* MoP2 (space group Cmc21, no. 36), bromine replacing phosphorus (4-fold site), 1 in 24: DFT (r2SCAN) substitutional energy 2.33 eV
* ScCo2 (space group P63/mmc, no. 194): DFT (r2SCAN) atomic volume 13.8 Å³ per atom; vs experiment: ScCo2 (Fd-3m): volume 13.63 Å³/atom (diffraction)
* L21 TiCu2Al, gallium replacing aluminum, 1 in 8: BEEF-vdW substitutional energy 0.29 eV
* Nb3S4 (space group P63/m, no. 176): PBEsol+DMFT largest long-lived d-shell local moment in the paramagnetic state 0.109 μ_B, max. d-shell μ_inst 1.658 μ_B
* Ti5AlPb2 (space group I4/mcm, no. 140): HSE12s mean density of states in a window of roughly ±0.4 eV centred on EF 0.765 states/eV per atom
* In5Ga2P2As5 (space group Cm, no. 8), sulfur replacing phosphorus (next to 1 Ga and 3 In), 1 in 6: r2SCAN+D3(BJ)-ATM (remark: doubtful: it includes the strain energy of another functional's geometry) substitutional energy -0.02 eV
* MgFe4Rh5 (space group P4/mmm, no. 123), (1 1 0)-oriented surface, 8.4 Å film: DFT (PBEsol) vacuum work function 4.80 eV
* Pb5SSe3Te (space group Cm), (010) surface, 4.3 Å film: hybrid DFT (HSE06) calculated minimum direct band gap 2.055 eV
* Sc3Cu (space group Immm, no. 71), (0 1 0)-oriented surface, 7.1 Å film: hybrid DFT (HSE06) mean density of states in a window of roughly ±0.2 eV centred on EF 0.944 states/eV per atom
* Ca2Ir4InGe3 (space group P-4m2, no. 115): hybrid DFT (HSE06) formation energy per atom -0.64 eV per atom
* LaBrI2 (space group P21/m, no. 11), (1 1 0)-oriented surface, 11.6 Å film: vdW-DF2 (remark: doubtful: it includes the strain energy of another functional's geometry) surface energy per unit area 0.23 J/m²
* YBr3 (space group R-3, no. 148), two-dimensional (2D) nanosheet, 4 layers: HISS electron band mass 1.05 m0
* Au4In3Sb (space group I4/mmm, no. 139), silver replacing indium (site 1 of 2), 1 in 12: hybrid DFT (HSE06) (remark: doubtful) mean density of states in a window of roughly ±0.4 eV centred on EF 0.280 states/eV per atom
* Au5Zn2Ga2 (space group C2/m): hybrid DFT (HSE06) calculated band gap Eg 0.00 eV
* TaFeB (space group P31m, no. 157), phosphorus replacing boron (6-fold site), 1 in 9: DFT (PBEsol) (remark: doubtful) total spin magnetic moment of the cell 0.002 μ_B
* ordered Mg0.25Zn0.75O (space group P21/m, no. 11), (0 1 0)-oriented surface, 4.5 Å film: hybrid DFT (HSE06) calculated minimum direct band gap 1.125 eV; vs experiment: Mg0.25Zn0.75O (alloy, wurtzite, P63mc): band gap 3.8 eV (film, 300 K, optical absorption)